Simulation summary

| Formula | Space group | Case | Method | Remark | Result | experiment |
|---|---|---|---|---|---|---|
| ScP (scandium phosphide) | P6_3/mmc, No. 194 | (11-20) face, 7.4 Å thick layer | PBEsol | - | surface formation energy 1.51 J/m² | - |
| Cd | I4/mmm | (001) surface, 13.1 Å film | r2SCAN | - | density of electronic states g(E) within roughly 0.2 eV on either side of the Fermi level 0.430 states/eV per atom | - |
| Ce2ZrS6 | P-3m1, No. 164 | neutral Ce-on-Zr antisite defect, calculated in a cell of 36 atoms | PBEsol | - | theoretical widest band gap in the vicinity of the Fermi level 0.474 eV; theoretical E_gap (HOMO-LUMO) 0.474 eV | - |
| GeTiO3 | R-3, No. 148 | freestanding sheet, 2-layer | vdW-DF-cx | - | E_vac − E_CBM 4.02 eV | - |
| InGaAlP3 | P3m1, No. 156 | - | RPBE+D3 | doubtful: it includes the strain energy of another functional's geometry | ΔHf -0.43 eV/atom | - |
| CaCrF4 | I4/mcm, No. 140 | Cl substitutional on F, substituted fraction x = 1/16 | r2SCAN | - | total magnetic moment per cell 16 Bohr magnetons; maximum site-projected spin moment 3.744 Bohr magnetons | - |
| Si2C3 | C2/m, No. 12 | (001) face, 16.9 Å thick layer | PBEsol | - | ⟨dNN⟩ 1.686 Å; separation of the film's two opposite outermost atomic planes 16.98 Å; closest atom–atom distance 1.362 Å | - |
| PtNiSi2 | Pmc2_1, No. 26 | - | r2SCAN+rVV10 | doubtful: it includes the strain energy of another functional's geometry | ΔHf -0.59 eV/atom | - |
| CrB (chromium monoboride) | Cmcm, No. 63 | (001) face, 7.2 Å thick layer | PBEsol | - | ⟨dNN⟩ 1.935 Å; separation of the film's two opposite outermost atomic planes 5.798 Å; closest atom–atom distance 1.746 Å | - |
| CdSnO3 (cadmium metastannate) | C2/m, No. 12 | (001) face, 21.6 Å thick layer | PBE | - | E_vac − E_CBM 6.31 eV | - |
| LiOH (lithium hydroxide) | P4/nmm, No. 129 | freestanding sheet, 4-layer | LDA | - | cleavage energy Ecl 0.35 J/m² | - |
| C11b Cr2Al | - | (100) face, 8.9 Å thick layer | LDA | doubtful: it includes the strain energy of another functional's geometry | surface formation energy 3.12 J/m² | - |
| In5As3Sb2 | Cm, No. 8 | Hg substitutional on In (site 2 of 5), with 10% mercury | PBE | - | a-axis length 14.97 Å; b 4.444 Å; unit-cell parameter c 11.09 Å; ⟨d⟩ from the doped site to its 4 NNs 2.702 Å; lattice volume change on a per-atom basis -0.169 % | - |
| ZrSiO4 | - | (001) film, about 8 Å thick, with Se for the outermost O | HSE06@PBE | - | ionisation energy 5.02 eV | - |
| TaIrCo2 | P4/mmm, No. 123 | - | PBEsol | - | a-axis length 3.717 Å; unit-cell parameter c 3.665 Å | - |
| YCo2B2 | I4/mmm, No. 139 | (101) face, 13.3 Å thick layer | r2SCAN | - | density of electronic states g(E) within roughly 0.2 eV on either side of the Fermi level 0.426 states/eV per atom | - |
| W4Mo | C2/m, No. 12 | (100) face, 12.9 Å thick layer | PBEsol | - | ⟨dNN⟩ 2.622 Å; separation of the film's two opposite outermost atomic planes 11.20 Å; closest atom–atom distance 2.511 Å | - |
| SnGe2Te3 | Cm | (010) surface, 6.4 Å film | PBE | - | E_vac − E_CBM 4.21 eV | - |
| TiNiSi4 | R-3m, No. 166 | neutral Si-on-Ti antisite defect, 24 atoms per supercell, pure elements as reference | PET-OMAD-S (machine-learned potential) | - | formation energy 3.18 eV | - |
| CdHgTe2 | R3m, No. 160 | (11-20) face, 9.2 Å thick layer | rVV10 | - | E_vac − E_CBM 4.25 eV | - |
| MgLaAuAl | F-43m, No. 216 | (110) face, 10.2 Å thick layer | PBE | - | WF 3.43 eV | - |
| tetragonal hafnium oxide | - | (100) face, 8.9 Å thick layer | HSE06@PBE | - | ionisation energy 6.24 eV | - |
| half-Heusler NiMnSb | F-43m, No. 216 | - | PBE | - | density of electronic states g(E) within roughly 0.4 eV on either side of the Fermi level 0.308 states/eV per atom; spin polarization ratio near the Fermi energy 68.56 %; maximum site-projected spin moment 3.690 Bohr magnetons | ordered moment 3.85 μB (for Mn, XMCD sum rules) |
| Cd2SeS | P-4m2, No. 115 | - | SCAN | - | mean atomic volume 26.9 Å³/atom | - |